DFT results

| crystal | space group | method | result | observed |
|---|---|---|---|---|
| body-centered cubic metallic silver | - | GGA-PBE | volume 18 Å³/atom | Ag (Fm-3m): volume 17.06 Å³/atom (diffraction) |
| GaIn5N6 | Pmm2 | GGA-PBE | cell parameter a 3.503 angstrom; lattice constant b 10.56 angstrom; cell parameter along the c axis 4.964 angstrom | - |